Computed values

formula & symmetry & measured & method & result \\
\hline
hexagonal LiO$_{4}$PSr & P6$_{3}$ & - & r2SCAN meta-GGA & electronic permittivity 2.61; lowest optical vibration at Γ -55 cm⁻¹; highest vibration at Γ, with the longitudinal shift 1126 cm⁻¹ \\
MoRuGa2Si2 & F222 & - & r²SCAN with the gap of HSE06, with independent particles & film's extinction coefficient k at 365 nm 1.91; film's refractive index n at 365 nm 3.53 \\
alpha-CF$_{4}$ & - & volume = 13.28 Å³/atom (diffraction) & optB86b-vdW & volume 13.0 Å³ per atom \\
Th3PaC4 & I4/mmm & - & DFT (PBEsol) & bulk modulus 145 GPa \\